Calculated properties

Compound, Space group, System, Functional, Cell volume per atom [A^3/atom], experimental value
PdTeO3, P2_1/m, +1% biaxial strain in the (001) plane, rev-vdW-DF2, 15.2, -
LaCdIn2Al4, P4/mmm, -, mBEEF, 23.0, -
Fe8Co3Pt2Ni3, Amm2, -1.6% biaxial strain in the (100) plane, PET-OMat-S (machine-learned potential), 11.8, -
In4NSb3, Pmm2, -, GGA-PBEsol, 28.6, -
AuAg4, Immm, -, HSE, 17.6, -
hexagonal U3O8, -, -, r²SCAN, 15.1, U3O8 (C222): volume 15.08 Å³/atom (diffraction)
Hf3IrAg2Al3, P-62m, at 12 GPa, r²SCAN, 16.6, -
PtC2O4, P2_1/c, -, GGA-PBEsol, 13.8, -
UH2O4, Cmce, +2% biaxial strain in the (100) plane, SevenNet-l3i5 (machine-learned potential), 11.3, unstrained UH2O4 (Pbca): volume 12.59 Å³/atom (diffraction)
Rb4Mg2SnSi, Amm2, -, PBE0-1/3, 40.8, -
Sc5GaTe4, I4/m, at 0.5 GPa, GGA-PBEsol, 23.6, -
Zr2MnZn, P4/mmm, at 2.5 GPa, mBEEF, 16.8, -